Computed values

formula; symmetry; case; theory; remark; volume [Å3/atom]; measured
O4SnSr2; #55; -; DFT-PBEsol; -; 15; -
Cu3Au-type Pt3V; -; -2% uniaxial strain parallel to [111]; MEAM (force field); -; 14; unstrained Pt3V (Pm-3m): volume 14.49 Å³/atom (diffraction)
Ni2SnSb; P-6m2; -; DFT-r2SCAN; -; 17; -
BCo; #63; -; DFT (LDA); -; 7; BCo (Pnma): volume 7.86 Å³/atom (diffraction)
K6OTe2; #164; -; PET-OMat-S (machine-learned potential); -; 34; -
IrTi3; #225; -; DFT-HSE06; doubtful: the cells may be in different spin or electronic states, so their differences needn't come from the stated change; 15; IrTi3 (Pm-3n): volume 15.64 Å³/atom (diffraction)
PbRaSe2; #166; -; PET-MAD-S 1.6 (machine-learned potential); -; 35; -
Cd5S4Te2Zn; #156; -; DFT-PBEsol; -; 27; -